[DFT-HSE06] delafossite YCuO2 (R-3m): volume = 15.3 Å³ per atom
[DFT-PBEsol] orthorhombic Mn2FeCo4Ni5 (Pmm2), (001)-plane biaxial strain: +1.5%: volume = 10.7 Å³ per atom
[DFT-PBEsol] La4Ti3O12 (R-3), +1.6% biaxial strain in the (0001) plane: volume = 12.3 Å³ per atom [lab value: unstrained La4Ti3O12 (R-3): volume 12.33 Å³/atom (diffraction)]
[DFT-PBEsol] TaTi3C4 (Pm-3m): volume = 10.2 Å³ per atom
[r2SCAN+D3(BJ)] monoclinic C20H12F2N4O4 (Cc): volume = 9.6 Å³ per atom
[HSE06+D3(BJ)] orthorhombic C13H9NSe (P212121), external pressure of 1 GPa: volume = 9.8 Å³ per atom [lab value: C13H9NSe (P212121) at ambient pressure: volume 10.91 Å³/atom (163 K, diffraction)]
[DFT-r2SCAN] rhombohedral PbHg2ZnTe4 (R3m): volume = 36.3 Å³ per atom
[rVV10] monoclinic C15H7Cl2N4O2 (P21/c): volume = 11.3 Å³ per atom [lab value: volume 11.85 Å³/atom (293 K, diffraction)]
[DFT-r2SCAN] L12 CrPt3 (Pm-3m): volume = 14.8 Å³ per atom [lab value: volume 14.52 Å³/atom (diffraction)]
[SevenNet-0 (machine-learned potential)] Ca2Cu3PdGe2P2 (C2), +2.4% biaxial strain in the (001) plane: volume = 17.4 Å³ per atom
[DFT-r2SCAN] monoclinic Y4ZnPdAu2Al8 (Cm), ε_[001] = +3%, uniaxial: volume = 19.4 Å³ per atom
[DFT-r2SCAN] orthorhombic Mg3GaSn4 (Pmmm), (001)-plane biaxial strain: +1%: volume = 23.4 Å³ per atom
[mBEEF] tetragonal Sn3SeTe2 (I4/mmm), external pressure of 1 GPa: volume = 29.6 Å³ per atom
[DFT-r2SCAN] tetragonal ErLi2Au3 (P4/mmm) (remark: not the ground state): volume = 17.9 Å³ per atom
[DFT (LDA)] trigonal LiAg2TlSe2 (P-3m1): volume = 20.9 Å³ per atom
[rev-vdW-DF2] 1T-titanium disulfide: volume = 18.6 Å³ per atom [lab value: volume 19.14 Å³/atom (diffraction)]
[PET-OMat-S (machine-learned potential)] tetragonal Mg4Pt3Hg (P4/mmm): volume = 17.0 Å³ per atom
[DFT-HSE06] Pt2Mo-type VNi2, (001)-plane biaxial strain: +1.2%: volume = 11.2 Å³ per atom [lab value: unstrained VNi2 (Immm): volume 11.57 Å³/atom (diffraction)]
[DFT (LDA)] trigonal CSi5 (P3m1): volume = 16.1 Å³ per atom
[Stillinger-Weber (force field)] trigonal Hg3Zn3S4Se2 (P3m1): volume = 23.3 Å³ per atom
[DFT-PBEsol] orthorhombic Sr2ZnPAs (Cmc21), external pressure of 4 GPa: volume = 23.7 Å³ per atom
[PBE0] Be3HgSe4 (P-43m): volume = 19.9 Å³ per atom
[WC] tetragonal Mg2SnGeP4 (I-4): volume = 23.4 Å³ per atom
[DFT-PBEsol] Bi2YS4Cl (C2/m), at 1 GPa: volume = 23.1 Å³ per atom